crystal & space group & experimental value & functional & remark & bulk modulus [GPa] \\
\hline
Li2TiO3 & Immm & - & MACE-MPA-0 (machine-learned potential) & - & 124 \\
TeMoO₆ & P2₁/m & - & SevenNet-l3i5 (machine-learned potential) & - & 141 \\
CSi5 & P3m1 & - & GFN1-xTB (tight binding) & - & 92 \\
Pd & Fm-3m & bulk modulus 189 GPa (fcc) & DFT-PBE & doubtful & 168 \\
GaInTe₂ & R3m & - & PBE+D3(BJ) & - & 25 \\
NbCo6Ge6 & P6/mmm & - & MACE-MPA-0 (machine-learned potential) & - & 176 \\
KTlI2 & P-3m1 & - & MACE-MPA-0 (machine-learned potential) & - & 11 \\
ZrTaAlC & P-6m2 & - & MACE-MPA-0 (machine-learned potential) & - & 151 \\
InGaAl2O6 & Cm & - & SevenNet-l3i5 (machine-learned potential) & - & 154 \\
RuSe2 & P-3m1 & - & PBE+D3(BJ) & - & 70 \\
In2BSb3 & Imm2 & - & PET-OMat-S (machine-learned potential) & - & 49 \\
NiPdGeSi & P2₁/m & - & PET-OMat-S (machine-learned potential) & - & 136 \\
MoTa₂S₈ & Cmmm & - & PET-OMAD-S (machine-learned potential) & - & 94 \\
CuAu-ordered GaInSb₂ & P4̄m2 & - & DFT-PBEsol & - & 48 \\
PbCdFe₄Mn₂ & R3̄m & - & MACE-MPA-0 (machine-learned potential) & - & 110 \\
Ni₃PdGe₄ & Pm & - & MACE-MPA-0 (machine-learned potential) & - & 120 \\
LaCsCl₄ & R3̄m & - & DFT-PBEsol & - & 24 \\
Ta₂WV₂C₅ & R3̄m & - & MACE-MPA-0 (machine-learned potential) & - & 346 \\
rock-salt NaBr & - & bulk modulus 20.4 GPa (295 K, average of room-temperature measurements in Landolt-Börnstein) & DFT-PBE & - & 19 \\
hexagonal CdTe & - & CdTe (zincblende, F-43m): bulk modulus 42 GPa & rev-vdW-DF2 & - & 38 \\
Sr₄Cs & R3̄m & - & rev-vdW-DF2 & - & 9 \\
PbAl₂BaO₆ & P4/mmm & - & MACE-MPA-0 (machine-learned potential) & - & 130 \\
AlV₃C₂ & P6₃/mmc & - & MACE-MPA-0 (machine-learned potential) & - & 232 \\
Ni₂Pt₂Fe & Imm2 & - & EAM (force field) & - & 188 \\